Compound, Space group, Case, Method, Remark, Result, expt.
InGaSb2, Pmn21, -, DFT-PBEsol, -, atomic volume 31.5 A^3/atom, -
GeSi2N4(010), P21/m, 7.5 Å slab, DFT (LDA), -, CBM depth below vacuum 5.21 eV, -
wurtzite aluminum nitride(10-10), P63mc, 5.4 Å slab, DFT (LDA), doubtful: it includes the strain energy of another functional's geometry, surface energy σ 2.25 J m-2, -
wurtzite AlP, P63mc, "(11-20) surface, 11.7 Å film", DFT-r2SCAN, doubtful: it includes the strain energy of another functional's geometry, surface energy σ 0.94 J m-2, -
Ti-Nb-Ru compound Ti3Nb2Ru5, P2/m, -, DFT-r2SCAN, -, avg. distance from Nb to its 14 NNs 2.884 Å, -
indium gallium phosphide InGa2P3, P63mc, "neutral P vacancy (next to 1 Ga and 3 In), 36-atom supercell, elemental reference states", DFT-r2SCAN, -, ΔEf 2.37 eV, -
tantalum aluminum boride TaAlB4, Pmmm, "substitutional Pb on the Al site, substituted fraction x = 1/4", SCAN, doubtful: it includes the strain energy of another functional's geometry, substitution energy E_sub 6.05 eV, -
Ti2Pt2SiGe, P-4m2, "neutral Pt on the Ti site (site 1 of 2), 24-atom supercell, elemental reference states", SevenNet-0 (machine-learned potential), -, ΔEf 2.23 eV, -
Mg3B2O6, Pnnm, -, DFT-PBEsol, -, atomic volume 9.3 A^3/atom, volume = 9.29 Å³/atom (diffraction)
SiO2, Pna21, "(010) surface, 7.1 Å film", DFT-r2SCAN, -, surface energy σ 2.16 J m-2, "SiO2 (amorphous): mean surface energy = 0.259 J/m² (296 K, heat of solution)"
lithium gallium germanide LiGaGe, P63mc, "(11-20) face, 8.4 Å slab", DFT (LDA), doubtful, D(E) averaged from about 0.2 eV below to about 0.2 eV above EF 0.095 states/eV per atom, -
indium aluminum phosphide InAl2P3, -, "film with its surfaces parallel to the (010) planes, ~12 Å slab cut parallel to the {110} planes of the cubic parent structure", DFT-PBE, -, ionization potential 5.53 eV, -
zinc cadmium sulfide ZnCd2S3, Cmc21, -, AM05, -, calculated bandgap 1.44 eV, -
ordered Mg0.75Zn0.25O, Pm-3m, "neutral Zn vacancy, 32-atom supercell, elemental reference states", DFT-PBE, -, ΔEf 3.67 eV, -
BiSbSeTe2, Pm, -, DFT-r2SCAN, doubtful: it includes the strain energy of another functional's geometry, heat of formation -0.25 eV per atom, -
Al6Te3Se2S, -, ultrathin sheet, DFT-PBEsol, doubtful, CBM depth below vacuum 3.78 eV, -
dolomite-type MgCdC2O6, R-3, "substitutional Li on the Mg site, substituted fraction x = 1/4", SevenNet-0 (machine-learned potential), -, substitution energy E_sub 2.81 eV, -
manganese cobalt sulfide MnCoS2, P-3m1, -, DFT-PBE, -, D(E) averaged from about 0.2 eV below to about 0.2 eV above EF 0.539 states/eV per atom; near-EF spin polarization 14.98 %; largest on-site spin moment 2.583 Bohr magnetons, -
ordered Mo0.5W0.5Te2, P-1, "neutral Mo vacancy, 24-atom supercell, elemental reference states", PET-OMat-S (machine-learned potential), doubtful: it includes the strain energy of another functional's geometry, ΔEf 2.87 eV, -
PdAs2 (palladium diarsenide), C2/c, -, PET-OMat-S (machine-learned potential), -, bulk modulus 75 GPa, -
niobium zirconium titanium nitride NbZrTiN3, Fmm2, -, DFT-PBEsol, -, atomic volume 10.6 A^3/atom, -
Tl3GeF7, P4/mbm, -, DFT-r2SCAN, -, length of lattice vector a 7.949 Å; c-axis lattice parameter 5.941 Å; ρ_calc 7.245 g/cm^3; average nearest-neighbour interatomic distance 2.178 Å; avg. distance from Ge to its 6 NNs 1.809 Å, -
Al5GaN6, P31m, "(10-10) surface, 14.1 Å film", DFT (LDA), -, CBM depth below vacuum 3.06 eV, -
YGe2TaO8, I-4m2, -, MACE-MPA-0 (machine-learned potential), -, bulk modulus 186 GPa, -